Computed values

SrIn (Pm-3m) | MACE-MPA-0 (machine-learned potential) | volume: 34.2 Å³/atom
ZrNbN2 (P4/mmm), -1% uniaxial strain along [110] | DFT (PBE) (remark: without LO-TO splitting) | highest zone-center phonon frequency: 534 cm-1
alpha-cesium lead bromide, under uniaxial strain of +2.4% in the [110] direction, other dimensions fixed | DFT (PBEsol) | hole mass (harmonic mean over directions): 0.146 m_e | energy relative to the unstrained cell: 2.251 meV/atom | uniaxial stress, positive in tension: 0.767 GPa; vs measured: unstrained CsPbBr3 (Pnma): hole mass 0.26 m_e (angle-resolved photoelectron spectroscopy)
Ge3Si3N8 (R3), under biaxial strain of -1.5% in the (0001) plane | PBE0@PBE | calculated band gap: 5.52 eV
La3Pb (Pm-3m) | MACE-MPA-0 (machine-learned potential) | bulk modulus: 38 GPa
PtPd (I4_1/amd), shear strain of +1.2% between the [001] and [110] directions | revPBE | density of states within about 0.2 eV of the Fermi level: 2.037 states/eV per atom | mean Fermi velocity: 2.537 10⁵ m/s | energy relative to the unstrained cell: 0.562 meV/atom | shear stress: 1.007 GPa
HfZr3Se8 (C2/m) | DFT-LDA | volume: 21.2 Å³/atom
CoCu2 (I4/mmm), under biaxial strain of -1% in the (110) plane | DFT (PBEsol) | calculated band gap: 0.00 eV
AgIn (R-3m) | DFT (r2SCAN) | density of states within about 0.4 eV of the Fermi level: 0.344 states/eV per atom
VWO5 (I4mm), at 3 GPa | DFT (PBE) | lattice constant a: 5.114 Å | lattice constant c: 8.848 Å | density: 4.518 g/cm³ | mean distance to the nearest neighbour: 1.816 Å | shortest distance from V to its first shell of neighbours: 1.786 Å | longest distance from V to its first shell of neighbours: 1.831 Å
ZnSiS3, freestanding sheet | DFT (PBE) | density of states within about 0.2 eV of the Fermi level: 0.226 states/eV per atom
TaMoN2 (P-6m2) | WC (remark: doubtful: it includes the strain energy of another functional's geometry) | formation energy: -0.85 eV/atom